First-principles data

CdP$_2$ (Pna2$_1$, no. 33) was studied in r2SCAN, where its cell volume per atom equals 23.3 Å3/atom. Measurements on it find a volume of 23.07 Å³/atom (diffraction).

Hg$_{24}$Cd$_7$MnSe$_{32}$ (Cm, no. 8) was studied in r2SCAN+rVV10, where its cell volume per atom equals 28.7 Å3/atom.

Within r2SCAN, moganite-type AlPO4 (P2/c) is found to have a formation energy of -2.86 eV per atom. Experiment gives AlPO4 (phase not stated) a formation enthalpy of -1733.8 kJ/mol (single crystal, 298 K).

Within G0W0@r2SCAN, Na$_2$TiBr$_6$ (R$\bar{3}$, no. 148) is found to have a calculated G0W0 band gap of 3.50 eV.

Ag$_8$Hg$_3$PdSn$_4$Se$_{16}$ (Cm, no. 8) was studied in r2SCAN+rVV10, where its calculated band gap equals 0.00 eV.

Within r2SCAN, Lu$_{15}$ScV$_{16}$O$_{64}$ (I$\bar{4}$m2, no. 119) is found to have a net spin moment of 0.00 Bohr magnetons per atom.

Within PBEsol, ε-Ti$_2$N is found to have a bulk elastic modulus of 220 GPa.

Within r2SCAN, interstitial H in TbMg3 (Fm-3m) (remark: 4f moments left out) is found to have a binding energy for single-H insertion of 0.21 eV, a V(host + one H atom) − V(host) of 0.8 Å3 and a change in total cell magnetisation on addition of one hydrogen atom of 0.00 Bohr magnetons.

Within r2SCAN, the (110) surface plane of Sr$_2$Rh$_2$Si (C2/c, no. 15) is found to have a work function of 2.43 eV.

Ba-site Na (Na$_{\mathrm{Ba}}$) in BaTi$_4$(PO$_4$)$_6$ (R$\bar{3}$, no. 148) was studied in r2SCAN, against HSE06's band edges, where its E$_A$ − E$_V$ equals 1.01 eV, its ionisation energy of the defect's deepest level with respect to the closer band edge equals 1.01 eV, its defect emission peak energy equals 2.42 eV and its classical energy barrier to non-radiative capture at the defect equals 1.21 eV.

Within r2SCAN, the (101) surface plane of ScIrAl (Pnma, no. 62) is found to have a surface energy per unit area of 1.66 J m-2.

SrGa2Te4 (Cccm) (start: r²SCAN) was studied in GW (G0W0@r2SCAN), where its calculated band gap equals 1.53 eV. Measurements on SrGa2Te4 (I4/mcm) find a band gap of 0.93 eV (powder, 295 K, diffuse reflectance).

Cl in an interstitial position (Cl$_{\mathrm{i}}$) in In$_3$AlP$_4$ (P$\bar{4}$3m, no. 215) was studied in the study of a defect (r2SCAN, against HSE06's band edges, with one trapped carrier's self-interaction removed), where its defect formation energy at mid-gap under the most favorable growth conditions equals 3.17 eV and its formation energy of the interstitial with the Fermi level at midgap, referenced to the pure element equals 1.29 eV.

A dilute N solute in Ti$_5$Si$_2$C$_3$ MAX phase was studied in r2SCAN, where its solution energy of N on the C site equals -2.91 eV, its C-site substitutional solution enthalpy of N at solute saturation equals 0.10 eV and its ΔV per N-for-C substitution equals -2.2 Å3.

Within r2SCAN+rVV10, Cu$_2$HgSiTe$_2$S$_2$ (C2, no. 5) is found to have a net spin moment of 0.00 Bohr magnetons per atom.

Within r2SCAN, tetragonal Zr$_2$Cu is found to have a density of 7.05 g/cm^3, a decomposition energy ΔE$_d$ (compound minus competing phases) of -25 meV atom⁻¹, a cohesive energy of the solid of 5.22 eV per atom and a DOS(E$_F$) of 0.53 per eV per atom.